WC gives orthorhombic KPbP [#74] (remark: doubtful: it includes the strain energy of another functional's geometry) an energy of mixing from KPb2 and KP2 in the Fd-3m structure of -24.88 meV/atom.
WC predicts that the (11-20) face of rhombohedral TaCu [#166] (t_film = 7.0 Å) has a work function of 3.4 eV.
DFT (r2SCAN) predicts that a nanosheet of Hf3VSe8 (remark: doubtful) has a density of states within about 0.4 eV of the Fermi level of 0.403 states/eV per atom.
PET-MAD-S 1.6 (machine-learned potential) gives the (110) surface of TiNbCN [P4/mmm] (6.6 Å film) a surface energy of 1.4 J/m2.
revPBE+D3(BJ) predicts that monoclinic GaAlO3 [#12] has a theoretical widest gap near the Fermi level of 3.446 eV and a theoretical gap between filled and empty levels of 3.446 eV. Experiment gives GaAlO3 (alloy, R-3c) a band gap of 6.45 eV (film, XPS energy-loss onset).
PET-OMat-S (machine-learned potential) predicts that the (110) face of tetragonal Fe4Ni [#87] (t_film = 4.4 Å) has a surface energy of 2.6 J/m2.
HSE06@PBE predicts that monoclinic InGaAl2O6 [#8] has a theoretical band gap of 4.4 eV.
hybrid DFT (HSE06) gives rhombohedral Cd2SSe [#160] a theoretical smallest direct gap of 1.595 eV.
SevenNet-l3i5 (machine-learned potential) gives orthorhombic AlIn5As4Sb2 [#21] a volume of 31 Å³/atom.
DFT-PBEsol gives bcc Li a volume of 20 Å³/atom. Experiment gives it a volume of 21.63 Å³/atom (293 K, diffraction).
PET-MAD-S 1.6 (machine-learned potential) predicts that tetragonal LuB2C2 [#127] has an elastic constant C44 of 67.68 GPa, a Poisson's ratio (Hill average) of 0.249, a longitudinal speed of sound in a polycrystal of 6.329 km/s, a transverse speed of sound in a polycrystal of 3.660 km/s and an elastic Debye temperature of 566.0 K.
DFT-PBE predicts that the (100) face of tetragonal TaTe4 [#124] (t_film = 19.9 Å) has a surface energy of 0.1 J/m2.
HSE06@PBE gives a nanosheet of monoclinic Sn2S3Se [#6] (2-layer stack) a theoretical smallest direct gap of 1.770 eV.
DFT-PBE gives a (001)-oriented slab of MnAlGe (approximately 12 Å thick, with Ga on the outermost Al sites) a work function of 4.9 eV.
DFT (LDA) gives a nanosheet of Bi2InSbTe6 (remark: doubtful) an ionization potential of 5.3 eV.
DFT (LDA) predicts that trigonal Ga2SeS [#164] has a formation energy of -0.6 eV/atom.